crystal & symmetry & case & observed & theory & result \\
\hline
Nb1 Ta1 W1 & Fmm2, #42 & - & - & DFT (r2SCAN) & imaginary part of the interband dielectric function at 3 eV 19; imaginary part of the interband dielectric function at 5 eV 20 \\
Sr2Bi3V3O14 & P-1 & - & - & DFT (r2SCAN) & energy above the convex hull 3 meV atom⁻¹; cohesive energy Ec 5.33 eV/atom; theoretical density 5.91 g cm⁻³; SOC-corrected formation energy -2.347 eV/atom \\
Ba3FeO5 & Fmmm & - & - & r2SCAN+U & enthalpy of formation -2.5 eV/atom \\
B1 Ca2 Pt6 & Fm-3m, #225 & - & - & DFT (r2SCAN) & ε′(633 nm) -5.2; imaginary permittivity ε″ at 633 nm 30 \\
Ba3 Y1 Zn4 & P4/mmm, #123 & - & - & DFT (r2SCAN) & Drude plasma frequency 3.77 eV; Fermi velocity vF (rms) 5.23 ×10⁵ m/s; interconnect figure of merit ρλ 18.7 ×10⁻¹⁶ Ω m²; min. plasma freq. 1.89 eV; largest principal value of ωp 4.43 eV; resistivity scaling figure of merit ρλ for the best axis 13.8 ×10⁻¹⁶ Ω m² \\
MgSn2O2(PO4)2 & Fdd2 & - & - & r2SCAN + SOC & spin splitting ΔEVB 0.00 meV; SOC-induced conduction-band spin splitting 0.00 meV \\
In1 Y5 Zn2 & I4/mcm, #140 & - & - & DFT (r2SCAN) & 5p-projected electron count per In site in the occupied bands 2.8; DOS-weighted average of E − EF over occupied In 5p states -1.44 eV \\
Al4 Ba1 Pd1 & Pmma, #51 & - & - & DFT (r2SCAN) & imaginary part of the interband dielectric function at 0.5 eV 40; imaginary part of the interband dielectric function at 0.75 eV 38; imaginary part of the interband dielectric function at 1 eV 29; imaginary part of the interband dielectric function at 1.25 eV 29; imaginary part of the interband dielectric function at 1.5 eV 31; imaginary part of the interband dielectric function at 2 eV 21 \\
Hf4N5 & I4/m & - & - & DFT (r2SCAN) & stiffness coefficient c16 -19.4 GPa \\
BaGeO3 & P212121 & - & BaGeO3 (hexagonal): density 4.73 g/cm³ & DFT (r2SCAN) & shear modulus G 26.1 GPa; Young's modulus E 67.8 GPa; Poisson's ratio 0.30; theoretical density 5.02 g cm⁻³; bulk modulus 55.1 GPa; AU 0.44 \\
Fe1 Mn1 & P4/nmm, #129 & - & - & DFT (r2SCAN) & ρλ along the worst axis 19.8 ×10⁻¹⁶ Ω m² \\
Sb1 Sn2 Zr8 & C2/m, #12 & - & - & DFT (r2SCAN) & CIE 1976 lightness 78; CIELAB red-green coordinate a* 1; b* value 3; chroma in the CIE L*a*b* colour space 3 \\
ordered Rb1.5K0.5MgCl4 & P-3m1, #164 & - & - & hybrid DFT (HSE06) & theoretical E_gap 6.2 eV \\
perovskite potassium magnesium fluoride & Pm-3m, #221 & - & C11 138 GPa, C12 43.6 GPa, C44 50 GPa (298 K, ultrasonic pulse superposition) & DFT (r2SCAN) & stiffness coefficient c11 149 GPa; stiffness coefficient c12 42.5 GPa; stiffness coefficient c44 50.3 GPa \\
Al1 Cu2 Ti1 & P6_3/mmc, #194 & - & - & DFT (r2SCAN) & imaginary part of the interband dielectric function at 3 eV 13; imaginary part of the interband dielectric function at 5 eV 8.4 \\
Ba3 Nb1 O1 P3 & Pnma, #62 & - & - & r2SCAN+rVV10 & electron density-of-states effective mass 2.5 mₑ; effective density of states in the conduction band at room temperature 9.6e+19 per cm³; CB1–CB2 separation 0.00 eV; mh 1.0 mₑ; hole DOS effective mass 1.5 mₑ; effective valence band density of states (300 K) 4.5e+19 per cm³ \\
L21 DyCu2In & - & - & - & DFT (r2SCAN) & R at λ = 450 nm 42 %; R at λ = 550 nm 52 %; R at λ = 633 nm 47 %; R at λ = 650 nm 47 % \\
Sc3 Zr5 & Pmm2, #25 & - & - & DFT (r2SCAN) & enthalpy of formation 0.0 eV/atom \\
Cu2 La8 Ru1 & C2/m, #12 & Mössbauer hyperfine parameters of 99Ru & - & DFT (r2SCAN) & isomer shift (IS) at the Ru site relative to Ru metal 0.18 mm/s; Ru Mössbauer quadrupole coupling constant e²qQ 0.93 mm/s; Ru-site Vzz 12.0 ×10²¹ V/m²; ηQ(Ru) 0.98 \\
K3 O8 Pu1 V2 & P-3m1, #164 & - & - & DFT (r2SCAN) & enthalpy of formation -2.7 eV/atom \\
Ac2 C1 Fe2 Si2 & C2/m, #12 & - & - & DFT (r2SCAN) & mean atomic volume 20 Å^3/atom \\
Ga4 Ir1 Y1 & Cmcm, #63 & - & - & DFT (r2SCAN) & bulk elastic modulus 104 GPa \\
Mn1 Rh3 Ti2 & Cmmm, #65 & - & - & DFT (r2SCAN) & dip position in the reflection spectrum 570 nm; R_min at the reflectivity dip 51 % \\
C12H22B12Cl12N4 & P-1, #2 & - & - & r2SCAN+rVV10 shifted to the HSE06 gap & refractive index n (λ → ∞) 1.73; high-frequency relative permittivity 2.98; 589 nm refractive index 1.75; long-wavelength Δn 0.077; Δn at 589 nm 0.083; reciprocal dispersive power 41 \\